Simulation summary

The (0001) surface of NbCo3 (space group P63/mmc) (8.3 Å film) was studied in PBEsol, where its density of states N(E) averaged over approximately E_F ± 0.2 eV equals 1.785 states/eV per atom.

tetragonal ordered Zr0.2Ti0.8N (0 0 1) (space group #87) (film thickness 4.3 Å) was studied in PBEsol, where its density of states N(E) averaged over approximately E_F ± 0.2 eV equals 0.465 states/eV per atom.

Within r2SCAN, TiS (space group P63/mmc) is found to have a volume per atom of 14.8 Å³/atom. Experiment gives it a volume of 15.18 Å³/atom (diffraction).

hexagonal gallium(III) phosphide was studied in PBE (remark: doubtful), where its mean high-frequency relative permittivity equals 10.33 and its direction-averaged n(0) equals 3.215. When GaP (zincblende, F-43m) is measured, the electronic permittivity is 9.04 and the refractive index is 3.32 (at 299792 nm, at 1 THz).

Within SevenNet-0 (machine-learned potential), the neutral point defect O_{i} in rhombohedral Sc2InAlO6 (space group #146) (40-atom simulation cell, with respect to the elemental phases) is found to have an energy of formation of 1.94 eV.

Within PBEsol, orthorhombic titanium orthosilicate (0 1 0) (space group #26) (film thickness 15.3 Å) is found to have an ionisation energy of 6.53 eV.

triclinic HfSnSe2S2 (space group #1) was studied in MACE-MPA-0 (machine-learned potential), where its bulk modulus K equals 49 GPa.

orthorhombic magnesium silicon nitride was studied in PET-MAD-S 1.6 (machine-learned potential), where its volume per atom equals 10.6 Å³/atom.